Ca4MgSe5 (R-3m), neutral Se monovacancy (site 3 of 3), 40-atom supercell by DFT-PBEsol -> calculated widest gap in the density of states around E_F 1.128 eV, calculated occupied-unoccupied gap 0.241 eV
InS, Ge substituting for In in a sheet, 1 in 18 by hybrid DFT (HSE06) -> calculated widest gap in the density of states around E_F 1.685 eV, largest local spin magnetic moment μ_spin 0.119 μB
K2CuBr3 (Pnma), neutral K self-interstitial, 48-atom supercell by DFT (r2SCAN) -> calculated widest gap in the density of states around E_F 2.258 eV, calculated occupied-unoccupied gap 0.000 eV
ZrS2 (P63mc), Sb-for-Zr substitution, on 1 of 8 sublattice sites by HSE06+D3(BJ) (remark: doubtful) -> calculated widest gap in the density of states around E_F 0.508 eV, cell spin magnetic moment 0.500 μB, largest local spin magnetic moment μ_spin 0.091 μB [experiment: undoped ZrS2 (1T, P-3m1): band gap = 1.68 eV]
Bi3SbSeTe5 (R3m), I-for-Se substitution, on 1 of 4 sublattice sites by HSE06+D3(BJ) -> calculated widest gap in the density of states around E_F 0.459 eV, calculated occupied-unoccupied gap 0.000 eV
Na2MnSnSe4 (I-4) by DD-RSH-CAM -> calculated widest gap in the density of states around E_F 2.890 eV, calculated occupied-unoccupied gap 2.890 eV, largest local spin magnetic moment μ_spin 4.611 μB
MgZn4S4Te (R3m) by hybrid DFT (HSE06) -> calculated widest gap in the density of states around E_F 1.325 eV, calculated occupied-unoccupied gap 1.325 eV
IrN2 (P21/c) by DD-PBE0 -> calculated widest gap in the density of states around E_F 0.746 eV, calculated occupied-unoccupied gap 0.746 eV
Cs2SbOF5 (I4mm) by hybrid DFT (HSE06) -> calculated widest gap in the density of states around E_F 5.169 eV, calculated occupied-unoccupied gap 5.169 eV
Li3TaO4 (P2/c), Zn substituting for Li (site 3 of 3), 1 in 12 by DFT (LDA) (remark: doubtful: the moment doesn't fit the electron count, so bands are partly filled on this k-mesh) -> calculated widest gap in the density of states around E_F 3.692 eV, calculated occupied-unoccupied gap 0.000 eV [experiment: undoped Li3TaO4 (alloy, Fm-3m): band gap = 4.65 eV]
beta-MgMoO4, Mn-for-Mo substitution (site 2 of 2), on 1 of 4 sublattice sites by GW (G0W0 from r2SCAN) (remark: doubtful) -> calculated widest gap in the density of states around E_F 2.469 eV [experiment: MgMoO4 (C2/m): optical gap = 4.97 eV (the energy at which the edge's Urbach tails converge, from 100 to 500 K, by optical absorption, on a single crystal)]
Mg2Cd3SSe4 (Cm), neutral Mg monovacancy (next to 3 S and 1 Se), 30-atom supercell by hybrid DFT (HSE06) (remark: doubtful: the run may have ended in a false, metastable or unconverged electronic or spin state) -> calculated widest gap in the density of states around E_F 1.955 eV